{"formula": "FeCo5Ga2", "sg": "P4/mmm", "xc": "DFT-r2SCAN", "highest magnetic moment on any atom [μB]": 3.05, "Js [T]": 1.37, "modulus of the electron spin polarization P(EF) [%]": 9, "energy gain of the FM state over the most stable alternative spin configuration [meV per magnetic atom]": 96}
{"formula": "Na₂USe₃ (sodium uranium selenide)", "sg": "C2/m", "xc": "r2SCAN+rVV10", "remark": "the magnetic order is undecided", "highest magnetic moment on any atom [μB]": 2.04, "Js [T]": 0.00, "energy gain of the FM state over the most stable alternative spin configuration [meV per magnetic atom]": -1}
{"formula": "Gd₃Sb₅O₁₂", "sg": "I4̄3m", "xc": "DFT-r2SCAN", "remark": "the magnetic order is undecided", "highest magnetic moment on any atom [μB]": 6.86, "Js [T]": 0.25, "energy gain of the FM state over the most stable alternative spin configuration [meV per magnetic atom]": -1}
{"formula": "Cr₂TiS₄ (chromium titanium sulfide)", "sg": "C2/m", "xc": "DFT-r2SCAN", "remark": "the magnetic order is undecided", "highest magnetic moment on any atom [μB]": 2.97, "Js [T]": 0.75, "modulus of the electron spin polarization P(EF) [%]": 16, "energy gain of the FM state over the most stable alternative spin configuration [meV per magnetic atom]": 1}
{"formula": "Pm₃Er intermetallic", "sg": "P6₃/mmc", "xc": "DFT-r2SCAN", "remark": "4f moments left out", "highest magnetic moment on any atom [μB]": 0.20, "Js [T]": 0.00, "modulus of the electron spin polarization P(EF) [%]": 0.00, "energy gain of the FM state over the most stable alternative spin configuration [meV per magnetic atom]": -7}
{"formula": "CePtGa", "sg": "Pnma", "xc": "r2SCAN+rVV10", "remark": "the magnetic order is undecided", "highest magnetic moment on any atom [μB]": 0.87, "Js [T]": 0.20, "modulus of the electron spin polarization P(EF) [%]": 54, "energy gain of the FM state over the most stable alternative spin configuration [meV per magnetic atom]": 5}
{"formula": "MnTaO₄ (manganese tantalum oxide)", "sg": "P1̄", "xc": "DFT-r2SCAN", "highest magnetic moment on any atom [μB]": 3.23, "Js [T]": 0.00, "energy gain of the FM state over the most stable alternative spin configuration [meV per magnetic atom]": -23}
{"formula": "La₅Pb₃C (lanthanum lead carbide)", "sg": "P6₃/mcm", "xc": "DFT-r2SCAN", "remark": "the magnetic order is undecided", "highest magnetic moment on any atom [μB]": 0.13, "Js [T]": 0.05, "modulus of the electron spin polarization P(EF) [%]": 46}
{"formula": "Fe₅Ni₂ intermetallic", "sg": "I4/mmm", "xc": "DFT-r2SCAN", "remark": "the magnetic order is undecided", "highest magnetic moment on any atom [μB]": 2.97, "Js [T]": 2.20, "modulus of the electron spin polarization P(EF) [%]": 67, "energy gain of the FM state over the most stable alternative spin configuration [meV per magnetic atom]": 3}
{"formula": "Ba7As3", "sg": "P63mc", "xc": "DFT-r2SCAN", "remark": "the magnetic order is undecided", "highest magnetic moment on any atom [μB]": 0.09, "Js [T]": 0.03, "modulus of the electron spin polarization P(EF) [%]": 98}
{"formula": "Sr₃Fe₂O₅ (strontium iron oxide)", "sg": "Immm", "xc": "DFT-HSE06", "highest magnetic moment on any atom [μB]": 3.40, "Js [T]": 0.00, "energy gain of the FM state over the most stable alternative spin configuration [meV per magnetic atom]": -106, "lab value": "ordered moment = 2.76 μB (for Fe, 1.4 K, neutron powder diffraction)"}
{"formula": "Fe₆BC", "sg": "Pmc2₁", "xc": "DFT-r2SCAN", "highest magnetic moment on any atom [μB]": 2.64, "Js [T]": 2.11, "modulus of the electron spin polarization P(EF) [%]": 48, "energy gain of the FM state over the most stable alternative spin configuration [meV per magnetic atom]": 87}